Calculated properties

Pd3Al (Pm-3m) was studied in r²SCAN, where its density equals 9.883 g/cm³, its mean distance to the nearest neighbour equals 2.740 Å, its lattice constant a equals 3.875 Å and its mean distance from the Al site to its 12 nearest neighbours equals 2.740 Å.

La₂Lu₂In₂O (I4/mmm, tetragonal) was studied in r²SCAN, where its density equals 7.841 g/cm³, its mean distance to the nearest neighbour equals 2.720 Å, its lattice constant a equals 4.665 Å, its lattice constant c equals 17.00 Å and its mean distance from the Lu site to its 2 nearest neighbours equals 2.332 Å.

Mn₇Ni (Im-3m, cubic) was studied in GGA-PBEsol, where its density equals 8.799 g/cm³, its mean distance to the nearest neighbour equals 2.386 Å, its lattice constant a equals 5.510 Å and its mean distance from the Mn site to its 8 nearest neighbours equals 2.386 Å.

MnPt2Ni8 (C2/m) was studied in GGA-PBEsol, where its density equals 12.01 g/cm³, its mean distance to the nearest neighbour equals 2.465 Å, its lattice constant a equals 12.89 Å, its lattice constant b equals 3.587 Å, its lattice constant c equals 5.685 Å and its β of the conventional cell equals 105.8 °.

Within GGA-PBEsol, HfW3C2N2 (R-3m) is found to have a density of 15.36 g/cm³, a mean distance to the nearest neighbour of 2.152 Å, a lattice constant a of 3.119 Å and a mean distance from the W site to its 6 nearest neighbours of 2.169 Å.

Y₂CBrCl (Cm, monoclinic) (Cm ordered phase) was studied in HSE06+D3, where its density equals 4.388 g/cm³, its mean distance to the nearest neighbour equals 2.635 Å, its lattice constant a equals 6.434 Å, its lattice constant b equals 11.14 Å, its lattice constant c equals 9.933 Å and its β of the conventional cell equals 103.3 °.

Within GGA-PBEsol, Li₂Ta₂SeTe₃ (P3m1, trigonal) is found to have a density of 8.343 g/cm³, a mean distance to the nearest neighbour of 2.731 Å, a lattice constant a of 3.641 Å, a lattice constant c of 14.52 Å and a mean distance from the Te site to its 6 nearest neighbours of 2.824 Å.

Ni3C (P6322) was studied in GGA-PBEsol, where its density equals 8.257 g/cm³, its mean distance to the nearest neighbour equals 1.865 Å, its lattice constant a equals 4.519 Å, its lattice constant c equals 4.278 Å and its mean distance from the C site to its 6 nearest neighbours equals 1.865 Å. In experiments on Ni3C (R-3c), the density is 7.957 g/cm³ (298 K).

CuLaOTe (P4/nmm, tetragonal) was studied in r²SCAN, where its density equals 7.029 g/cm³, its mean distance to the nearest neighbour equals 2.524 Å, its lattice constant a equals 4.175 Å, its lattice constant c equals 9.378 Å and its mean distance from the La site to its 4 nearest neighbours equals 2.399 Å. In the lab, it shows a = 4.181, c = 9.344 Å.

Within HSE, La₆MoO₁₂ (R-3, rhombohedral) is found to have a density of 6.175 g/cm³, a mean distance to the nearest neighbour of 2.180 Å, a lattice constant a of 10.26 Å, a lattice constant c of 9.917 Å and a mean distance from the La site to its 6 nearest neighbours of 2.450 Å.

Within r²SCAN, SrLa2Ni3Ag3 (P-62m) is found to have a density of 7.128 g/cm³, a mean distance to the nearest neighbour of 2.720 Å, a lattice constant a of 7.644 Å, a lattice constant c of 3.983 Å and a mean distance from the Ni site to its 3 nearest neighbours of 2.557 Å.

Cu₇S₅SeTe (R3m, rhombohedral) was studied in r²SCAN, where its density equals 5.183 g/cm³, its mean distance to the nearest neighbour equals 2.259 Å, its lattice constant a equals 3.672 Å, its lattice constant c equals 66.82 Å and its mean distance from the Cu site to its 4 nearest neighbours equals 2.304 Å.

RuCo₂NiGe₄ (Pm, monoclinic) was studied in GGA-PBEsol, where its density equals 8.856 g/cm³, its mean distance to the nearest neighbour equals 2.362 Å, its lattice constant a equals 5.606 Å, its lattice constant b equals 3.092 Å, its lattice constant c equals 6.145 Å and its β of the conventional cell equals 90.15 °.

La₄Au₃Pb (Pmm2, orthorhombic) was studied in r²SCAN, where its density equals 9.560 g/cm³, its mean distance to the nearest neighbour equals 3.144 Å, its lattice constant a equals 4.239 Å, its lattice constant b equals 4.780 Å, its lattice constant c equals 11.61 Å and its mean distance from the Pb site to its 9 nearest neighbours equals 3.288 Å.

Within r²SCAN, CsCl-type cobalt monosilicide (-1.6% [001] uniaxial strain) is found to have a density of 6.897 g/cm³, a mean distance to the nearest neighbour of 2.388 Å, a shortest distance from Co to its first shell of neighbours of 2.388 Å, a longest distance from Co to its first shell of neighbours of 2.388 Å and a mean transverse strain of 0.509 %. Experiment gives unstrained CoSi (cubic, P213) a density of 6.65 g/cm³.

Hf₃VS₈ (R-3m, rhombohedral) was studied in rev-vdW-DF2, where its density equals 5.455 g/cm³, its mean distance to the nearest neighbour equals 2.463 Å, its lattice constant a equals 7.064 Å, its lattice constant c equals 17.81 Å and its mean distance from the S site to its 3 nearest neighbours equals 2.502 Å.